orthorhombic Ag1 K2 P1 (space group No. 63) was studied in rSCAN, where its calculated energy gap equals 1.4 eV.
cubic Al1 Au2 Li1 (space group No. 225) was studied in PET-OMAD-S (machine-learned potential), where its bulk modulus B equals 103 GPa.
antifluorite K2S (at 8 GPa) was studied in r2SCAN+D3(BJ), where its atomic volume equals 26 Å³/atom. In experiments on K2S (Fm-3m) at ambient pressure, the volume is 33.65 Å³/atom (diffraction).
tetragonal Pd1 Rh1 (space group No. 123) was studied in DFT (PBEsol), where its density equals 12.41 g/cm3, its mean distance to the closest neighbouring atom equals 2.702 Å, its mean bond length at the Pd site for 12-fold coordination equals 2.706 Å and its mean bond length at the Rh site for 12-fold coordination equals 2.706 Å.
layered alpha-LiAlO2 (at 3 GPa) was studied in HSE06@PBE, where its calculated Eg (direct) equals 8.613 eV.
trogtalite (CoSe2) was studied in DFT (PBEsol), where its electronic density of states near the Fermi level (within about 0.4 eV) equals 0.716 states/eV per atom, its G_VRH equals 81.22 GPa, its E_Hill equals 201.7 GPa, its second-order elastic constant C11 equals 269.1 GPa, its second-order elastic constant C12 equals 60.67 GPa and its second-order elastic constant C44 equals 68.71 GPa.
Within RPBE+D3, zinc-blende ZnS is found to have a calculated Eg (direct) of 2.312 eV. Experimentally, it has a band gap of 3.84 eV (β, zincblende).
Within GLLB-SC, rhombohedral S1 Te1 Zn2 (space group No. 160) is found to have a calculated energy gap of 0.9 eV. Experimentally, ZnS0.5Te0.5 (alloy) has a band gap of 2.36 eV.